Simulation summary

In6P3As2Sb (No. 156) by PBE0 -> theoretical bandgap 0.41 eV
B4SbAs2P (No. 111) by GFN1-xTB (tight binding) -> mean atomic volume 13.6 Å^3/atom
RuTiO3 (No. 161) by GGA-PBE -> theoretical min. direct gap 0.411 eV
AlTi (No. 123), constrained to the MnAl lattice by DFT-LDA -> electronic density of states near the Fermi level (within about 0.2 eV) 0.799 states/eV per atom, average vF 3.982 10⁵ m/s
Bi2S3 (R-3m), +1.5% biaxial strain in the (0001) plane by optB88-vdW -> energy relative to the unstrained structure 3.440 meV per atom, mean in-plane normal stress in the tension-positive convention 1.344 GPa
calcite LuBO3 (No. 167), (0001)-plane biaxial strain: -1% by HSE06@PBE -> theoretical bandgap 7.02 eV
h-ScN (P63/mmc) by GW (G0W0@LDA) -> theoretical min. direct gap 2.312 eV [observed: ScN (rock-salt, Fm-3m): smallest direct gap = 2.1 eV]
AuCu2Ag (No. 156), (10-10)-plane biaxial strain: -2.4% by DFT-LDA -> electronic density of states near the Fermi level (within about 0.2 eV) 0.279 states/eV per atom, average vF 11.66 10⁵ m/s
Ag5AuIn2 (C222), +1.6% uniaxial strain along [010] by PET-OMat-S (machine-learned potential) -> mean atomic volume 19.1 Å^3/atom
ZnMg3O4 (No. 221) by GGA-PBEsol -> theoretical min. direct gap 3.087 eV
HfTa3O8 (Pmmm) by SevenNet-l3i5 (machine-learned potential) -> bulk modulus 242 GPa
γ-Zn3P2O8, uniaxial strain ∥ [010]: +2% by GGA-PBEsol -> a 5.008 Å, b lattice parameter 8.615 Å, c lattice constant 8.605 Å, ρ_calc 3.974 g/cm3, average nearest-neighbor distance 1.637 Å, minimum first-shell distance around Zn 1.928 Å [observed: unstrained Zn3P2O8 (monoclinic): density = 4 g/cm³ (288 K)]
alpha-SrSi2 by GGA-PBE -> a 6.556 Å, ρ_calc 3.389 g/cm3, average nearest-neighbor distance 2.688 Å [observed: a = 6.536 Å (single crystal, 295 K, single-crystal X-ray diffraction), density = 3.35 g/cm³ (cubic)]
AlBP2, free-standing 2D crystal by DFT-LDA -> ionisation energy 5.35 eV
Ni6Pd3Fe2Mn (No. 25), +2.4% (001) biaxial strain, out-of-plane dimension fixed by vdW-DF-C09 -> theoretical bandgap 0.00 eV
Hg2Pb3S5 (No. 12) by vdW-DF-cx -> formation energy from the elements -0.57 eV per atom